Computed values

| Formula | Space group | Theory | Result | expt. |
|---|---|---|---|---|
| Ti6Si2C | P-62m, #189 | MACE-MPA-0 (machine-learned potential) | G_H 73.31 GPa; Hill Young's modulus E_H 187.6 GPa; C11 212.7 GPa; C12 104.0 GPa; C13 103.7 GPa; C33 228.8 GPa | - |
| tetragonal ZrOS | P4/nmm | r2SCAN | average volume per atom 13.8 A^3/atom | ZrOS (P213): volume = 15.40 Å³/atom (diffraction) |